We ran GFN1-xTB (tight binding) on ordered PbS0.2Te0.8 (I4/mmm, #139) and found that its volume is 29 Å³ per atom.
We ran DFT (PBE) on Ni2Ge (Pnma) (-1% biaxial strain in the (100) plane) and found that its lattice constant a is 5.230 Å, its lattice constant b is 3.793 Å, its lattice constant c is 7.205 Å, its density is 8.829 g/cm³, its mean distance to the nearest neighbour is 2.379 Å and its shortest distance from Ge to its first shell of neighbours is 2.357 Å.
When BaPbZr2O6 (P4/mmm, #123) (-0.5% (001) biaxial strain) is calculated with DFT-LDA, the energy relative to the unstrained cell is 0.903 meV/atom and the mean in-plane stress, positive in tension is -2.074 GPa.
When unstrained NiAl (Pm-3m) is measured, the volume is 11.96 Å³/atom (diffraction). When NiAl (R-3m, #166) (+1.5% (0001) biaxial strain) is calculated with DFT (PBEsol), the volume is 12 Å³ per atom.
When La2ScAlO6 (C2/m, #12) is calculated with mBJ, the hole mass (harmonic mean over directions) is 1.624 m_e.
We ran r2SCAN meta-GGA on cristobalite-type BPO4 (I-4, #82) and found that its elastic constant C33 is 177.8 GPa, its elastic constant C44 is 70.39 GPa, its Poisson's ratio (Hill average) is 0.118, its longitudinal speed of sound in a polycrystal is 7.386 km/s, its transverse speed of sound in a polycrystal is 4.860 km/s and its elastic Debye temperature is 723.3 K.
When Hf4CN3 (Pm-3m, #221) (under biaxial strain of +1% in the (001) plane, other dimensions fixed) is calculated with DFT-LDA, the density of states within about 0.2 eV of the Fermi level is 0.277 states/eV per atom.
We ran DFT (PBEsol) on TiBiFe2O6 (R3, #146) and found that its density of states within about 0.2 eV of the Fermi level is 0.790 states/eV per atom, its spin polarisation near the Fermi level is 20.23 % and its largest spin moment on one atom is 3.547 μB.
We ran MACE-MPA-0 (machine-learned potential) on SrSnO3 (Cmcm) and found that its energy relative to the Pm-3m structure is 20.35 meV/atom.
In the lab, ErCo3B2 (P6/mmm) shows a saturation moment per atom of 1.483 μB (magnetization at 4.2 K up to 7 T). When ErCo3B2 (P6/mmm) is calculated with DFT (PBEsol) (remark: doubtful), the magnetic moment is 0.5 μB per atom.
When Ge5C (I-4m2, #119) is calculated with GFN1-xTB (tight binding), the volume is 20 Å³ per atom.
We ran DFT (PBEsol) on YScGaN3 (Imm2, #44) (-1.5% (001) biaxial strain) and found that its volume is 12 Å³ per atom.